Task: estimate the r2SCAN result for Ba2PtH6 (Cmce, no. 64).
Answer: E_form -0.67 eV per atom

Q: What does r²SCANh give for Ba2PbTiO6 (Amm2)?
A: The volume per atom is 14.4 Å^3/atom.

Task: estimate the r2SCAN result for LiAgIn2Te4 (I-42m, no. 121).
Answer: total magnetic moment per atom 0.00 μ_B/atom

Task: estimate the PBE result for bismuth telluride iodide (BiTeI) (P3m1, no. 156).
Answer: E_form -0.38 eV per atom
Experiment gives it a formation enthalpy of -82.58 kJ/mol (298 K, EMF data of Aliev and Babanly 2008).

Q: What does r²SCAN+rVV10 give for Si2(CN2)N2 (C2)?
A: The E_form is -0.81 eV per atom.

Task: estimate the r2SCAN result for Y2NiSi2 (Cmcm, no. 63).
Answer: largest atomic magnetic moment 0.06 μB, μ0M 0.03 T, magnitude of the spin polarization at the Fermi level 1 % and energy by which FM order is favored over the best competing order 1 meV per magnetic atom

Task: estimate the PBE result for divanadium hydride (V2H) (P4/nmm, no. 129).
Answer: volume per atom 9.8 Å^3/atom

Q: What does constrained RPA (on r²SCAN's bands without spin) give for CaMn2O4 (I4_1/a, no. 88) (bands: r2scan)?
A: The Hubbard parameter U of the frontier d bands in the constrained random-phase approximation is 3.8 eV, the on-site exchange interaction J of the frontier d bands in the constrained random-phase approximation is 0.45 eV, the U_cRPA/W for the frontier d states is 1.46 and the energy cost of moving an electron between two ions divided by the hopping broadening of its orbitals is 2.44.